| crystal | symmetry | system | theory | remark | result | experiment |
|---|---|---|---|---|---|---|
| Rb6H4IBr | No. 12 | fixed Cs6H4IBr cell | GGA-PBEsol | - | static dielectric constant 14 | - |
| hexagonal InFeO3 | P63/mmc | at 6 GPa | GGA-PBEsol | not the ground state; doubtful | volume 11 Å³/atom | InFeO3 (P63/mmc) at ambient pressure: volume 11.67 Å³/atom (296 K, diffraction) |
| Si2CGe | No. 115 | - | SG4 | - | volume 15 Å³/atom | - |
| MoCuAl4 | No. 166 | - | HSE12 | - | density of states within about 0.2 eV of the Fermi level 0.344 states/eV per atom | - |
| Si2GeGa | No. 8 | - | DFT-LDA | - | density of states within about 0.2 eV of the Fermi level 0.226 states/eV per atom | - |
| In2Au4SbBi | Fmmm | - | HSE | doubtful: it relaxed to a cell whose proportions differ from the given one's by over 8%; without LO-TO splitting | highest zone-center phonon frequency 124 cm-1 | - |
| TiBiTe2 | No. 187 | - | TM | - | calculated band gap 0.0 eV | - |
| V2AlZn5 | No. 21 | - | PBEsol+DMFT | - | largest lasting moment of a d shell in the paramagnet 2.550 μB; largest instantaneous moment of a d shell 3.051 μB | - |
| MgYAu2Hg2 | P-3m1 | - | GGA-PBEsol | without LO-TO splitting | highest zone-center phonon frequency 237 cm-1 | - |
| Ga2Al2As3Sb | No. 42 | - | HSE | - | calculated smallest direct gap 1.466 eV | - |
| K2BaS2 | No. 139 | - | BEEF-vdW | - | lowest optical phonon at the zone centre (negative if imaginary) -55.64 cm⁻¹ | - |
| HfVI6 | No. 12 | (0001) plane strained biaxially by +1.5%, remaining dimensions unchanged | r2SCAN+D3(BJ) | - | highest zone-centre vibration of the computed cell 210.3 cm⁻¹; largest spin moment on one atom 2.639 μB; energy relative to the unstrained cell 1.212 meV/atom; mean in-plane stress, positive in tension 0.316 GPa | - |
| Au3TeSe3Br | No. 160 | - | SCAN | doubtful: it includes the strain energy of another functional's geometry | formation energy 0.0 eV/atom | - |
| CdTiO3 | Pnma | - | HSE | - | calculated band gap 3.7 eV | band gap 2.8 eV (powder, diffuse reflectance) |
| CdMnTe2 | No. 25 | fixed CdZnTe2 cell | HISS | - | largest spin moment on one atom 4.679 μB | - |
| Sr2NiZnN | P4/mmm | - | GGA-PBEsol | without LO-TO splitting | highest zone-center phonon frequency 764 cm-1 | - |